HSEsol run on Hf2SSe3, sheet finished: conduction band minimum below the vacuum level = 4.90 eV
PBE run on tetragonal NaNbO3 (space group P4/mbm), +2% equibiaxial strain in (110), other strain components zero finished: average nearest-neighbor distance ⟨d_NN⟩ = 2.129 Å, shortest bond length from Na to its first coordination sphere = 2.618 Å, d_max from Na to its first coordination shell = 3.080 Å
PET-OMat-S (machine-learned potential) run on spinel Co2TiO4 (space group Fd-3m) (remark: without LO-TO splitting) finished: ω_max(Γ) = 727 cm^-1; vs lab value: Co2TiO4 (alloy, Fd-3m): highest zone-centre phonon 701.8 cm⁻¹ (Raman)
r²SCAN run on KPb2PCl2 (space group P-6m2), at 8 GPa finished: average volume per atom = 24.7 Å³ per atom
PBE run on rock-salt LiI, at a pressure of 4 GPa finished: static k value = 10.6; vs lab value: LiI (Fm-3m) at ambient pressure: static permittivity 16.85
HSE06@PBE run on Ge3Si3N8 (space group C2), +2.25% equibiaxial strain in (010), other strain components zero finished: calculated direct band gap = 3.676 eV
r²SCAN run on Sr2TiO4 (space group I4/mmm), with the lattice vectors of Sr2HfO4 finished: average nearest-neighbor distance ⟨d_NN⟩ = 2.170 Å, mean distance between the titanium site and the 6 closest atoms = 2.019 Å
PBE run on TiSi2O6 (space group C2), -2.4% uniaxial strain along [010] finished: d_max from Si to its first coordination shell = 1.636 Å, mean transverse strain ε_trans = -0.009 %
r²SCAN+D3(BJ)-ATM run on Ta2SeS (space group P-6m2) finished: density of states N(E) averaged over approximately E_F ± 0.2 eV = 0.608 states/eV per atom, Fermi-surface average of v_F = 5.603 10⁵ m/s
PBE+D3(BJ) run on Ti2S3Se (space group P3m1) finished: E_form = -1.21 eV per atom
r²SCAN run on GaScN2 (space group Cm) finished: calculated electronic band gap = 2.90 eV
PBEsol run on Li2MnNb3O8 (space group R3m) finished: average volume per atom = 11.3 Å³ per atom